Crystal & Symmetry & Functional & Remark & ΔHf [eV/atom] & measured \\
\hline
PtAgIr₃ & R3m & PET-OMAD-S (machine-learned potential) & - & 0.15 & - \\
Zr₂TiO₆ & P3̄m1 & DFT (r2SCAN) & doubtful: it includes the strain energy of another functional's geometry & -3.51 & - \\
Na₂AlBC₂ & P6̄m2 & rev-vdW-DF2 & doubtful: it includes the strain energy of another functional's geometry & 0.33 & - \\
NbMo₃Se₈ & P6̄m2 & PBE+D3(BJ) & - & -0.71 & - \\
Cu2GaAlO4 & P2/m & DFT (LDA) & - & -1.93 & - \\
Hf₂ZrTaO₈ & C222 & DFT-PBE & - & -3.25 & - \\
karrooite (MgTi₂O₅) & - & SevenNet-0 (machine-learned potential) & - & -3.04 & formation enthalpy -2509 kJ/mol, or -3.251 eV/atom (298 K, NIST-JANAF thermochemical tables) \\
ZnSnN2 & P-6m2 & optB88-vdW & - & 0.63 & - \\
Mg₂MnVO₆ & P4/mmm & DFT-PBE & - & -1.98 & - \\
TaNb₂CP₂ & Cm & AM05 & - & -0.66 & - \\
PbZnSe₂ & P3m1 & rSCAN & doubtful: it includes the strain energy of another functional's geometry & -0.59 & - \\
In₆N₅P & Cm & DFT-PBEsol & doubtful: it includes the strain energy of another functional's geometry & -0.08 & - \\
Ge₆SSe₂Te₃ & C2/m & DFT-PBEsol & - & -0.15 & - \\
beta-NiMn & - & DFT (r2SCAN) & - & -0.31 & - \\
Cu₂NCl & C2 & PBE+D4 & - & 0.24 & - \\
Al2InGaSe6 & P-3m1 & PET-MAD-S 1.6 (machine-learned potential) & - & -0.66 & - \\
HfZrTi₂N₄ & R3m & DFT (r2SCAN) & doubtful: it includes the strain energy of another functional's geometry & -1.94 & - \\
BaSnHfZrO₆ & I4̄ & DFT (LDA) & doubtful: it includes the strain energy of another functional's geometry & -3.28 & - \\
SnGeSSe & R3m & DFT-PBEsol & doubtful: it relaxed to a cell whose proportions differ from the given one's by over 8% & -0.35 & - \\
InB₃Al₂N₆ & Cm & PET-MAD-S 1.6 (machine-learned potential) & - & -0.78 & - \\
KAlHf₂O₆ & Amm2 & MACE-MPA-0 (machine-learned potential) & - & -3.02 & - \\
Hf₄TaN₅ & I4/mmm & DFT-PBE & - & -1.57 & - \\
HfPtSi₂ & Pmma & DFT-PBE & - & -0.59 & - \\
ordered Ta₀.₂Nb₀.₈C & P6̄m2 & DFT-PBEsol & - & -0.22 & - \\